r2SCAN gives CuZr4Te8 (space group F-43m) a bulk modulus B of 45 GPa.
RPBE gives ScZn₁₁Al (space group Imm2) (slab: large) (remark: relaxed again to a volume 8% larger than its try's) a chlorine adsorption energy calculated with the RPBE functional of -1.49 eV, a RPBE Ead(OH) of -1.13 eV and a RPBE ΔΔE_ads (Cl − OH) of -0.361 eV.
PBEsol gives Mo3Cr3C (space group Fd-3m) an atomic volume of 12.2 Å³/atom.
HSE06 predicts that SrCa₇Ge₁₆O₄₀ (space group C2) has an atomic volume of 11.5 Å³/atom.
r2SCAN gives a N interstitial (Nᵢ) in G-lanthanum pyrosilicate (space group P2₁/c) a ΔM_tot of the cell on adding one N atom of 1 Bohr magnetons.
vdW-DF-cx predicts that Ba2RhAg (space group P63/mmc) has a formation enthalpy of -0.14 eV/atom.
optB86b-vdW predicts that Al16As15PS48 (space group Cm) has a formation enthalpy of -0.63 eV/atom.
In experiments on Ca4IrO6 (R-3c), the ordered moment is 0.42 μB (for Ir, 4 K, neutron powder diffraction). r2SCAN gives Ca₄IrO₆ (space group R3̄c) (remark: the magnetic order is undecided) a maximum on-site magnetic moment of 0.46 Bohr magnetons, a saturation magnetization of 0.08 T and a lowest energy among non-FM spin configurations, referenced to FM of 4 meV per magnetic atom.